formula & symmetry & case & theory & remark & result & expt. \\
\hline
TbSbO$_4$(001) surface & P-1 & - & r2SCAN meta-GGA & 4f levels left out & ionization energy 5.75 eV & - \\
pyrite-type PbO$_2$(311) surface & Pa-3 & - & r2SCAN meta-GGA & - & surface energy per unit area 0.85 J m-2 & - \\
Na$_2$PtO$_6$H$_6$ & P-3 & - & r2SCAN+rVV10 & - & volume 8.7 Å³/atom & volume 9.33 Å³/atom (diffraction) \\
ordered CdTe$_{0.2}$S$_{0.8}$ & I-4m2 & temperature: 300, mass of: Te, mass: 32.1 & Boltzmann equation in r2SCAN, with Te's mass set to 32.1 & - & orientation-averaged phonon thermal conductivity at 300 K from the Boltzmann transport equation using r²SCAN and a modified mass for one element 6.05 W/m-K; maximum directional κ$_L$ at 300 K from the r2SCAN phonon Boltzmann transport equation with one element's mass modified 6.69 W/m-K; lowest directional κ$_L$ at 300 K (r2SCAN, phonon BTE, mass of one element altered) 4.77 W/m-K; κ$_L$,max/κ$_L$,min at 300 K (r²SCAN, BTE, mass of one element modified) 1.40; r2SCAN BTE isotope-pure κ$_{ph}$ at T = 300 K, averaged over directions, with one element assigned a different mass 6.22 W/m-K; average frequency-normalised phonon broadening at 300 K from Boltzmann transport in r2SCAN with a modified mass for one element 1.17 % & - \\
ZnMoO4 & P2/c & gap: own, wavelength: 589, thickness: 500 & r2SCAN meta-GGA & - & calculated blueshift of the optical absorption onset from the electronic band gap 0.10 eV; calculated E$_P$ at the smallest direct gap 0.47 eV; n(589 nm) 2.50; 589 nm birefringence 0.236 & - \\
Th6Mn23-type Y6Fe23 & Fm-3m & - & r2SCAN meta-GGA & - & net magnetization 1.88 μ_B/atom & saturation moment per atom 1.49 μB (Th6Mn23 type, bulk magnetization) \\
CuIn3Sb2Te2 & P-4m2 & - & r2SCAN+rVV10 & - & increase in Raman shift of the highest-energy Raman-allowed mode under a linear compression of 1% 6.61 1/cm & - \\
SnBeSb$_2$ & I-42d & - & HSE06+D3 & - & net magnetization 0.00 μ_B/atom & - \\
Pd3Se2 & R32 & - & DFT (PBEsol) & - & ρ$_{el}$-ph (T = 300 K, lowest-resistivity direction) 22.17 μΩ-cm; ratio of the resistivity along the least conductive direction to that along the most conductive 1.03; resistivity due to phonon scattering at 77 K, calculated with Ziman's formula 3.70 μΩ-cm; phonon-limited TCR at 300 K 0.359 % per K; electron momentum relaxation time at 300 K (Drude model) 18.8 fs; unscreened plasma energy ħω_p calculated with the PBEsol functional 3.40 eV & - \\
HfScN$_2$ & P4/mmm & - & r2SCAN meta-GGA & - & shear modulus of elasticity 191 GPa; Young's modulus E 457 GPa & - \\
Al$_2$Ca$_3$P$_4$ & C2/c & - & PBEsol, with HSE06's band energies & - & acoustic-mode share of the resistance to electron transport, to the nearest 5 percent 5 %; electron transport lifetime τ$_{tr}$ 17 fs; best-axis electron mobility from a full-matrix-element calculation 42 cm² V⁻¹ s⁻¹; thermopower magnitude at an electron density of 10¹⁸ cm⁻³ from the same model 450 μV/K; electron density-of-states effective mass (HSE06) 0.99 m0; acoustic scattering fraction of the p-type resistivity ρ$_{ac}$/ρ (nearest 5%) 0.00 % & - \\
ZrGe$_2$O$_6$ & P-31m & - & r2SCAN with independent particles and HSE06's gap, at long wavelengths & - & long-wavelength birefringence in the independent-particle approximation 0.001; n(0) (IPA) 1.97 & - \\
perovskite NaSbO3 & Pnma & - & r2SCAN meta-GGA & - & bulk modulus K 150 GPa & - \\
ZrNi2Zn3 & P6/mmm & - & r2SCAN+rVV10 & - & bulk modulus K 153 GPa & - \\
ScLiTeSe & P3m1 & - & r2SCAN meta-GGA & - & net magnetization 0.00 μ_B/atom & - \\
Sr$_5$Li$_6$ & Cmmm & - & r2SCAN meta-GGA & - & bulk modulus K 13 GPa & - \\
LiTbO2 & Pnma & - & HSE06, without spin-orbit coupling & 4f levels left out & calculated photodiode band gap 6.23 eV & - \\
SnTi$_3$O & Cmcm & - & r2SCAN meta-GGA & - & net magnetization 0.00 μ_B/atom & - \\
AlCr$_3$B$_4$ & Pmmm & - & r2SCAN meta-GGA & - & formation enthalpy -0.38 eV atom⁻¹ & - \\
RbRuF6 & R-3m & (10-14) surface & r2SCAN meta-GGA & - & surface energy per unit area 0.16 J m-2 & - \\
Hf$_2$Ge & P6$_3$/mmc & - & r2SCAN, intrinsic part, bands filled at 300 K & two meshes differ by 27 & r2SCAN spin Hall conductivity with spin polarization parallel to the spin current 43 ħ/e S/cm & - \\
InLuO$_3$ & Ibca & - & HSE06 hybrid DFT & - & calculated band gap 3.60 eV & - \\
Hf2SnP & P63/mmc & (10-10) surface & r2SCAN meta-GGA & - & surface energy per unit area 1.13 J m-2 & - \\
K3ScV2O8 & P-3m1 & - & DFT (PBEsol) & without LO-TO splitting & highest Γ-point phonon frequency 956 1/cm & - \\